First-principles data

| Formula | Symmetry | Case | Functional | Remark | Theoretical minimum vertical band gap [eV] | experiment |
|---|---|---|---|---|---|---|
| ferroelectric LiTaO3 | - | -1.6% [0001] uniaxial strain | HSE06@PBE | - | 5.789 | unstrained LiTaO3 (R3c): smallest direct gap = 4.9 eV (298 K) |
| calcite-type SrCO3 | - | +3% [1-100] uniaxial strain | HSE06@PBE | - | 6.679 | - |
| LiAlTi2O6 | P4/mmm | on the lattice of LiAlZr2O6 | r²SCAN | - | 1.414 | - |
| ZrTiS4 | P-4m2 | at 2 GPa | RPBE | - | 0.387 | - |
| InGaS3 (indium gallium sulfide) | Cm | - | r2SCAN+D4 | - | 1.822 | InGaS3 (P61): band gap = 2.73 eV (imaging spectroscopic ellipsometry) |
| TiO2 (titanium oxide) | P42/nmc | keeping the HfO2 lattice | GW (G0W0 from PBE) | - | 3.245 | unstrained TiO2 (anatase, I41/amd): smallest direct gap = 3.98 eV (experiment quoted from earlier work) |
| Li4Cd2SnGeS8 | Pm | at 1 GPa | GGA-PBEsol | - | 2.116 | - |
| RbKTiCl6 (rubidium potassium titanium chloride) | F-43m | uniaxially strained by +1% along [001], zero transverse strain | GW (G0W0 from PBEsol) | - | 4.728 | - |
| Ga2AlN3 (gallium aluminum nitride) | Cm | - | GGA-PBEsol | - | 2.540 | Ga2AlN3 (alloy, P63mc): band gap = 4.09 eV (film, photoluminescence peak) |
| ScPb2TaO6 (scandium lead tantalum oxide) | Pmm2 | -2% [001] uniaxial strain | GGA-PBE | - | 2.810 | - |
| ScYAl2O6 (scandium yttrium aluminum oxide) | P-3m1 | - | GGA-PBEsol | - | 4.186 | - |
| HfGeO4 | P-4m2 | at 4 GPa | LDA | - | 0.956 | - |
| CdSnO2 (cadmium tin oxide) | P4mm | - | optB88-vdW | - | 1.504 | - |
| Te3O4 | Pmmm | at p = 2 GPa | PBE+D3(BJ) | doubtful: the gap is so narrow that the bands may be crossed or inverted | 0.444 | - |
| Al2PAs | F-43m | on the lattice of Ga2PAs | PBE0@PBE | - | 2.714 | - |
| Mg2C2O3S3 | C2 | - | PBE0@PBE | - | 4.741 | - |
| MgZn5O6 (magnesium zinc oxide) | R3 | ε_biax = +2% in the (0001) plane, all other strains zero | HSE06@PBE | - | 2.729 | - |
| ordered Ge0.1Si0.9 | R3m | ε_biax = -2.25% in the (0001) plane, all other strains zero | AM05 | - | 1.594 | - |
| Pb2ZrSnO6 (lead zirconium tin oxide) | P4/mmm | - | HSE06@PBE | - | 3.570 | - |
| ordered ZnTe0.25Se0.75 | R3m | - | HSEsol | - | 1.431 | - |
| B2AsSb | P-4m2 | - | HSE06@PBE | - | 1.463 | - |
| BaS2 (barium sulfide) | C2/c | under +4.5% shear between [100] and [010] | r²SCAN | - | 1.868 | - |
| CaTlInN2 (calcium thallium indium nitride) | Cm | - | HSE06@PBE | doubtful: the step to a band edge, which was taken from another method's bands, may not hold here | 1.118 | - |
| Nb2O5 (niobium oxide) | Cmmm | -0.8% [100] uniaxial strain | HSE06@PBE | - | 4.096 | unstrained Nb2O5 (orthorhombic, Pbam): band gap = 3.5 eV |
| ordered Sn0.5Ge0.5HfO4 | Cmm2 | at p = 2 GPa | PBE0 | - | 4.834 | - |
| PbS (lead sulfide) | - | 2D sheet, keeping the PbSe lattice | GGA-PBEsol | - | 1.601 | - |
| BaAl2ZrO6 (barium aluminum zirconium oxide) | R32 | - | r²SCAN | - | 3.527 | - |
| ordered SnS1.25Se0.75 | Cm | +0.8% [100] uniaxial strain | GGA-PBE | - | 0.567 | unstrained SnS1.25Se0.75 (alloy, P-3m1): optical gap = 1.71 eV (300 K, piezoreflectance) |
| AgSbS2 | R3m | - | GGA-PBE | - | 1.043 | AgSbS2 (miargyrite, monoclinic, Cc): band gap = 1.72 eV (powder, diffuse reflectance spectroscopy) |
| YLaSiGeO7 | P1 | ε_biax = +3.6% in the (010) plane, all other strains zero | r²SCAN | - | 4.741 | - |
| ZrSiO4 | I-4m2 | - | r²SCAN | - | 3.900 | - |
| Ta3VO10 (tantalum vanadium oxide) | Pm | at p = 10 GPa | r2SCAN+rVV10+SOC | - | 2.043 | - |